ordered Ge1.5Si0.5C (P3m1) | GFN1-xTB (tight binding) | bulk modulus 39 GPa
bismuth telluride (R-3m), ε_biax = -0.75% in the (0001) plane | PBE+D3(BJ) (remark: doubtful: the gap is so narrow that the bands may be inverted) | hole mass (harmonic mean over directions) 0.056 m_e [experiment: unstrained Bi2Te3 (R-3m): hole mass = 0.2 m_e (300 K)]
aluminum niobate (P-4m2) | PBEsol | volume 9.7 Å³ per atom
chalcopyrite CuGaS2 (I-42d), +1.2% biaxial strain in the (100) plane | CHGNet 0.3.0 (machine-learned potential) | energy relative to the unstrained cell 0.494 meV/atom | mean in-plane stress, positive in tension 0.310 GPa
silver(II) fluoride (P21/c) | PBE+D3(BJ) | lattice constant a 3.745 Å | lattice constant b 5.177 Å | lattice constant c 5.874 Å | density 5.261 g/cm³ | mean distance to the nearest neighbour 2.092 Å | β of the conventional cell 126.1 ° [experiment: AgF2 (Pbca): density = 5.942 g/cm³ (293 K)]
epsilon-iron | PBE (remark: doubtful) | lattice constant a 2.458 Å | lattice constant c 3.887 Å | density 9.120 g/cm³ | mean distance to the nearest neighbour 2.406 Å [experiment: Fe (α bcc, Im-3m): density = 7.9 g/cm³]
Sb2Se2Te (R3m), +1% biaxial strain in the (0001) plane | PBE+D3 | volume 29.0 Å³ per atom [experiment: unstrained Sb2Se2Te (R3m): volume = 28.79 Å³/atom (diffraction)]
TiTaSi2 (Pmm2) | MACE-MPA-0 (machine-learned potential) | volume 15.2 Å³ per atom